Computed values

When a sheet of 3R-MoSSe (R3m) (3 layers) is calculated with HSE03 (remark: doubtful), the electron affinity (EA) is 3.52 eV.

When a two-dimensional (2D) nanosheet of GaTe (biaxially strained in-plane by +2.4%) is calculated with DFT-PBE, the electron affinity (EA) is 4.14 eV.

We ran DFT-PBE on ordered PbS$_{0.8}$Se$_{0.2}$(11-20) (R-3m) (4.2 Å thick layer) and found that its electron affinity (EA) is 3.04 eV.

We ran DFT-PBEsol on NbCrO$_{4}$(100) (I-4m2) (7.7 Å thick layer) and found that its electron affinity (EA) is 4.58 eV.

When a two-dimensional (2D) nanosheet of InSe (R3m) (number of layers: 2) is calculated with DFT (LDA), the electron affinity (EA) is 4.75 eV. Measurements on InSe (layered, R3m) find an electron affinity of 4.45 eV (few layers).

We ran DFT-PBE on a two-dimensional (2D) nanosheet of GeTiO$_{3}$ and found that its electron affinity (EA) is 3.89 eV.

When Pb$_{2}$CGe(11-20) (R3m) (4.0 Å thick layer) is calculated with DFT-PBEsol, the electron affinity (EA) is 3.99 eV.

When InI(001) (Cmcm) (9.3 Å thick layer) is calculated with DFT-r2SCAN, the electron affinity (EA) is 3.36 eV.

We ran PBE+D3(BJ) on corundum-type In$_{2}$O$_{3}$(0001) (R-3c) (9.8 Å thick layer) and found that its electron affinity (EA) is 5.22 eV. In the lab, In2O3 (Ia-3) shows an electron affinity of 4.5 eV.

We ran DFT-PBE on zircon-type BNbO$_{4}$(110) (8.9 Å thick layer) and found that its electron affinity (EA) is 5.22 eV.

When zinc blende CdS(110) (F-43m) (10.5 Å thick layer) is calculated with DFT-PBE, the electron affinity (EA) is 4.41 eV. When CdS (P63mc) is measured, the electron affinity is 4.8 eV (single crystal, photoemission).

We ran DFT-PBEsol on hexagonal CdCsBr$_{3}$(10-10) (13.2 Å thick layer) and found that its electron affinity (EA) is 2.69 eV.

We ran BLYP on a two-dimensional (2D) nanosheet of PtTe$_{2}$ and found that its electron affinity (EA) is 3.82 eV.

We ran DFT-r2SCAN on a two-dimensional (2D) nanosheet of WSeTe (remark: doubtful) and found that its electron affinity (EA) is 4.08 eV.

When a two-dimensional (2D) nanosheet of YCl$_{3}$ (C2/m) (number of layers: 2) is calculated with PBE+D3(BJ), the electron affinity (EA) is 3.47 eV.

We ran PBE+D3(BJ) on B1 ZnO(110) (9.1 Å thick layer) and found that its electron affinity (EA) is 5.10 eV. In the lab, ZnO (P63mc) shows an electron affinity of 4.35 eV (approximate).

When beta-NaFeO2-type InLiSe$_{2}$(010) (4.3 Å thick layer) is calculated with PBE+D3, the electron affinity (EA) is 3.94 eV.

We ran DFT-HSE06 on ordered Sc$_{0.5}$Al$_{0.5}$N(11-20) (P-6m2) (3.5 Å thick layer) and found that its electron affinity (EA) is 2.10 eV.

We ran DFT-PBEsol on AlGa$_{2}$As$_{3}$(010) (Cm) (12.1 Å thick layer) and found that its electron affinity (EA) is 4.19 eV.

When In$_{2}$SbBi(11-20) (R3m) (7.2 Å thick layer) is calculated with PW91, the electron affinity (EA) is 4.01 eV.

When orthorhombic PbCsBr$_{3}$(010) (Pnma) (6.8 Å thick layer) is calculated with DFT-PBE, the electron affinity (EA) is 2.38 eV.

We ran DFT-PBE on wurtzite CdTe(10-10) (P6$_{3}$mc) (4.0 Å thick layer) and found that its electron affinity (EA) is 3.68 eV. As measured, CdTe (cubic, F-43m) has an electron affinity of 4.28 eV.

We ran PBE+D3(BJ) on a sheet of InGaSeTe (P3m1) (1 layer) (remark: doubtful) and found that its electron affinity (EA) is 4.68 eV.

We ran DFT-PBEsol on the (010) surface of Be2CdZnTe3Se (Cm) (10.3 Å film) and found that its electron affinity (EA) is 3.58 eV.

We ran HSE06@PBE on a two-dimensional (2D) nanosheet of SnPbO$_{2}$ (P2$_{1}$/m) (layer number N = 1) and found that its electron affinity (EA) is 1.93 eV.

When a two-dimensional (2D) nanosheet of PbI$_{2}$ (Cmce) (layer number N = 1) is calculated with rev-vdW-DF2, the electron affinity (EA) is 3.98 eV.

When a two-dimensional (2D) nanosheet of alpha-MoCl$_{3}$ (C2/m) (layer number N = 1) is calculated with DFT-PBEsol, the electron affinity (EA) is 4.93 eV.

We ran PBE+D3(BJ) on a two-dimensional (2D) nanosheet of CdCl$_{2}$ (R-3m) (number of layers: 5) and found that its electron affinity (EA) is 4.38 eV.

When scheelite-type TcRbO$_{4}$(001) (I4$_{1}$/a) (6.5 Å thick layer) is calculated with DFT (LDA), the electron affinity (EA) is 4.09 eV.

When orthorhombic ScGdO$_{3}$(100) (11.5 Å thick layer) is calculated with DFT-HSE06, the electron affinity (EA) is 2.11 eV.

When the (11-20) surface of ScGaN2 (P3m1) (10.2 Å film) is calculated with DFT-PBE, the electron affinity (EA) is 2.49 eV.

When SnHfS$_{4}$(100) (P2$_{1}$) (18.6 Å thick layer) is calculated with DFT-PBEsol, the electron affinity (EA) is 5.84 eV.